- cubic CsSnBr3 in Pm-3m: LDA volume 36.5 Å³ per atom
- cubic potassium tetrahydroborate in F-43m, cubic: r²SCAN volume 12.1 Å³ per atom [measured: KBH4 (P42/nmc): volume = 12.01 Å³/atom (diffraction)]
- InGa<sub>2</sub>Al<sub>2</sub>Sb<sub>5</sub> in Imm2, orthorhombic, at 4 GPa: MACE-MPA-0 (machine-learned potential) volume 28.9 Å³ per atom
- A15 Mo<sub>3</sub>Ga: r²SCAN volume 15.1 Å³ per atom [measured: volume = 15.05 Å³/atom (2 K, diffraction)]
- Au in Im-3m: SCAN volume 17.1 Å³ per atom [measured: Au (Fm-3m): volume = 16.88 Å³/atom (293 K, diffraction)]
- Ga<sub>2</sub>NAs in R3m, rhombohedral: CHGNet 0.3.0 (machine-learned potential) volume 17.4 Å³ per atom
- K<sub>2</sub>PtC<sub>2</sub> in P-3m1, trigonal, under uniaxial strain of +3% in the [11-20] direction: PET-OMat-S (machine-learned potential) volume 25.0 Å³ per atom
- RbMgBi in P4/nmm, tetragonal: PET-OMAD-S (machine-learned potential) volume 35.0 Å³ per atom
- ScGaO<sub>3</sub> in Cm, monoclinic, (010)-plane biaxial strain: -2.4%: r2SCAN+D3(BJ) volume 10.7 Å³ per atom
- ScYO3 in R3c, -2.25% uniaxial strain along [0001]: LDA volume 12.2 Å³ per atom
- Ga<sub>2</sub>SeS in P-6m2, hexagonal, (0001)-plane biaxial strain: -2.4%: r2SCAN+rVV10 volume 22.2 Å³ per atom
- LaHO<sub>2</sub> in P2<sub>1</sub>/m, monoclinic, (001)-plane biaxial strain: -4.5%: GGA-PBEsol volume 12.4 Å³ per atom
- Al<sub>4</sub>Se<sub>3</sub>S in P3m1, trigonal, (0001)-plane biaxial strain: +0.8%: PBEsol+D3(BJ) volume 23.2 Å³ per atom
- MgCdHgSe3 in P3m1, +1.6% biaxial strain in the (11-20) plane: MACE-MPA-0 (machine-learned potential) volume 30.0 Å³ per atom
- Y<sub>2</sub>Sc<sub>2</sub>InN<sub>5</sub> in R3m, rhombohedral, (11-20)-plane biaxial strain: -3%: AM05 volume 12.2 Å³ per atom
- silicon dioxide in C2, monoclinic: Tersoff (force field) volume 18.6 Å³ per atom [measured: SiO2 (P3221): volume = 13.03 Å³/atom (diffraction)]